crystal; symmetry; case; theory; result; experiment
BiSb3SeTe5; Cm; -; r²SCAN+D3(BJ); V/N 32.3 Å³/atom; -
NiZnGa2; P-3m1, No. 164; at p = 2 GPa; PET-MAD-S 1.6 (machine-learned potential); lowest q = 0 optical phonon frequency ν_opt (minus sign if imaginary) 109.9 1/cm; -
Rb4CuVF8; P4/mmm, No. 123; -; PBE+U; magnetic moment per atom 0.26 μB/atom; -
h-MgO; P6_3/mmc, No. 194; -; PBEsol; V/N 11.1 Å³/atom; MgO (Fm-3m): volume 9.34 Å³/atom (diffraction)